Calculated properties

[r²SCAN] Fe4Al3 intermetallic (I4/mmm, No. 139), (001) surface (remark: on (001), next to Al and Fe): energy barrier for N2 dissociation from the molecularly adsorbed state (r²SCAN) = 0.66 eV, r2SCAN energy of N2 fragments coadsorbed on neighboring sites = -1.64 eV
[r²SCAN+D4] holmium telluride HoTe3 (Cmcm, No. 63) (remark: 4f moments left out): net magnetization = 0.00 μ_B/atom
[r²SCAN] ThFe3Al2 intermetallic (P6/mmm, No. 191), (30-31) surface: E_surf = 1.77 J m-2
[r²SCAN+rVV10] cobalt rhenium telluride Co2ReTe4 (C2/m, No. 12): largest local moment = 1.28 μB, magnetisation μ0M = 0.00 T, Fermi-level spin polarization magnitude = 0.00 %, FM stabilisation energy against the most favourable competing order = -21 meV per magnetic atom
[r²SCAN+U] LiBa4CuO4(CO3)2 (I-42m, No. 121): mean atomic volume = 14.1 Å^3/atom
[r²SCAN] hafnium telluride HfTe (P4/nmm, No. 129): G = 29 GPa, elastic modulus (E) = 70 GPa
[r²SCAN] zirconium niobium carbide ZrNbC2 (R-3m, No. 166), (10-14) surface, slab: large: H adsorption energy (r2SCAN) = -0.14 eV
[r²SCAN] Mg4PdGa3 intermetallic (Pmm2, No. 25), (111) surface: E_surf = 0.77 J m-2
[r²SCAN, against HSE06's band edges] Cu2GeO3 (Cc, No. 9), point defect Sc_Ge: acceptor level above the VBM = 0.58 eV, deepest defect level measured from the nearest band edge = 0.58 eV, defect-related photoluminescence (PL) peak energy = 0.75 eV, classical capture barrier height in the configuration coordinate diagram = 0.65 eV
[optB86b-vdW] GeSiSe3 (C2/m): mean atomic volume = 24.9 Å^3/atom
[r²SCAN] cation-ordered wurtzite Zn3WN4: formation energy per atom = -0.42 eV atom⁻¹
[HSE06] BaMgF4 (Cmcm): calculated smallest direct gap = 9.44 eV [lab value: BaMgF4 (Cmc21): optical gap = 9.5 eV (absorption onset from transmission and excitation spectra)]
[r²SCAN] (131) ordered W0.5Mo0.5 surface (Cmmm, No. 65): E_surf = 3.44 J m-2
[r²SCAN] Sc5Si4 (Pnma), (121) surface: work function φ = 2.74 eV
[PBEsol] Gd6Zn23 (Fm-3m): bulk modulus = 82 GPa
[r²SCAN] Zr2Fe7 intermetallic (C2/m, No. 12): mean atomic volume = 14.0 Å^3/atom
[r²SCAN+rVV10] lanthanum bismuth nitride La2BiN (P4/nmm, No. 129): crystal density = 7.57 g/cm³, decomposition energy (negative if stable) = -47 meV atom⁻¹, cohesive energy of the solid = 5.47 eV atom⁻¹, total DOS at the Fermi energy = 0.06 per eV per atom
[r²SCAN] (001) B11 TiAu surface (remark: on (001), O next to Ti, H to Au and Ti): energy barrier for H2O dissociation from the molecularly adsorbed state (r²SCAN) = 1.05 eV, activation barrier Ea for dissociative adsorption of H2O(g) calculated with the r2SCAN functional = 0.77 eV, r2SCAN energy of H2O fragments coadsorbed on neighboring sites = -0.64 eV, DFT-r2SCAN transition-state energy for bond cleavage in H2O = 0.766 eV
[r²SCAN+rVV10] Na2SnO2 (P-1): crystal density = 4.15 g/cm³, decomposition energy (negative if stable) = 53 meV atom⁻¹, cohesive energy of the solid = 3.87 eV atom⁻¹
[r²SCAN] niobium phosphide NbP (I41md, No. 109): G = 117 GPa, elastic modulus (E) = 292 GPa
[r²SCAN] Ba2Rh3 intermetallic (Cmce, No. 64): formation energy per atom = -0.20 eV atom⁻¹
[r²SCAN] TiNbGa intermetallic (P63/mmc, No. 194): ΔE for the lowest-energy site swap of two unlike atoms = 0.39 eV
[r²SCAN+rVV10] sodium yttrium telluride NaYTe4 (P4/nbm, No. 125): formation energy per atom = -1.02 eV atom⁻¹
[an optimally tuned hybrid (PBE-based, with a spin-orbit correction)] Sr3Ta4O12F2 (R-3m): calculated lowest direct band gap minus fundamental band gap from the optimally tuned hybrid = 0.22 eV
[HSE06] Ga2TeS2 (Cc, No. 9): calculated smallest direct gap = 1.38 eV
[r²SCAN] Sr7Os4O19 (C2/m): G = 54 GPa, elastic modulus (E) = 139 GPa
[HSE06] Ge5Te4Se (I4/mmm): calculated smallest direct gap = 0.36 eV, calculated band gap including spin-orbit coupling = 0.21 eV
[r²SCAN+rVV10] Ba2GeTe2Se2 (P21/m): crystal density = 5.32 g/cm³, decomposition energy (negative if stable) = -10 meV atom⁻¹, cohesive energy of the solid = 4.14 eV atom⁻¹
[r²SCAN] BaAg5Al7 intermetallic (Imm2, No. 44): formation energy per atom = -0.13 eV atom⁻¹
[r²SCAN] Zr9C2N4 (P-3c1, No. 165): elongation of the Wulff shape = 1, equilibrium morphology flatness = 1.01, Wulff-averaged surface energy = 1.953 J m-2, formation energy ΔEf for a 5 nm crystallite = -1.067 eV atom⁻¹, sphericity of the Wulff shape = 0.96
[r²SCAN+U] magnesium titanium oxide MgTi11O20 (Cm, No. 8): net magnetization = 0.00 μ_B/atom
[r²SCAN] Ca3Cu4 (Cmcm): G = 21 GPa, elastic modulus (E) = 57 GPa